First-principles data

Crystal, Symmetry, System, Theory, Remark, Result, measured
VPt, P4/mmm, -, OFR2, -, formation energy from the elements -0.59 eV/atom, -
FeIr2Cd3, P4/mmm, -, LDA, not the ground state, volume 15.6 Å³/atom, -
MoW2RuCN, Imm2, -, r2SCAN+SOC, -, volume 12.0 Å³/atom, -
BaAg2F8, I422, -, SevenNet-l3i5 (machine-learned potential), -, volume 19.0 Å³/atom, -
Cu2CdSiSe4, I-42m, -, r2SCAN, -, lowest zone-centre optic mode frequency (negative when imaginary) 46.75 cm⁻¹, -
Co5Si, P2/m, -, r2SCAN+rVV10, -, volume 10.7 Å³/atom, -
Ba2Ca2SiGeO8, Pm, -, MACE-MPA-0 (machine-learned potential), -, formation energy from the elements -2.87 eV/atom, -
ordered W0.5Mo0.5Pt2, P4/mmm, uniaxial strain ε = +2.4% along [001], OFR2, -, volume 15.2 Å³/atom, -
RbInO2, R-3m, uniaxial strain ε = -1.5% along [0001], SevenNet-0 (machine-learned potential), -, volume 16.1 Å³/atom, -
ZrSi2Ge, I4/mmm, -, MS-PBEl, -, volume 16.5 Å³/atom, -
In4Al2As3Sb3, P3m1, -, PET-OMat-S (machine-learned potential), without LO-TO splitting, ω_max(Γ) 295 cm⁻¹, -
NbAu6Ga, P4/mmm, -, PBEsol, -, volume 17.0 Å³/atom, -
YCo2B2, I4/mmm, -, r2SCAN, -, volume 11.8 Å³/atom, volume 11.84 Å³/atom (diffraction)
Sr2SbSnBi, P21/m, -, PBEsol, without LO-TO splitting, ω_max(Γ) 141 cm⁻¹, -
HgHfPd, P4/nmm, in the unit cell of MgHfPd, PBEsol, without LO-TO splitting, ω_max(Γ) 179 cm⁻¹, -
TaNbAsP, Pmm2, -2% biaxial strain in the (001) plane, HSE12s, -, mean density of states in a window of roughly ±0.2 eV centred on EF 0.104 states/eV per atom; strain energy Es 16.69 meV per atom; mean in-plane normal stress in the tension-positive convention -8.145 GPa, -
BAl3N2P2, P3m1, -, HSE06, -, calculated band gap 0.00 eV, -
CaPb2WO6, C2/m, -, PET-OMat-S (machine-learned potential), without LO-TO splitting, ω_max(Γ) 756 cm⁻¹, -
Hf4ZnGeC2, P-6m2, on the lattice of Hf4AuGeC2, LDA, -, calculated band gap 0.00 eV, -
Ga2AlBP4, R3m, -, LDA, -, volume 17.8 Å³/atom, -
Cd6SSeTe4, P3m1, -, rVV10, -, lowest zone-centre optic mode frequency (negative when imaginary) -44.77 cm⁻¹, -
Rb4SiCN4, C2/m, -, PBEsol, -, Hill-averaged shear modulus GH 9.75 GPa; aggregate Young's modulus Y (VRH) 25.94 GPa; νH 0.331; polycrystalline longitudinal elastic wave velocity vl 3.436 km/s; polycrystalline transverse sound velocity 1.728 km/s, -
ordered Ga0.6Al0.4P0.4Sb0.6, R3m, -, PBEsol, -, volume 25.2 Å³/atom, -
ordered Ba0.25Sr0.75ZnIn, Pm, -, PET-OMAD-S (machine-learned potential), -, compression modulus 37 GPa, -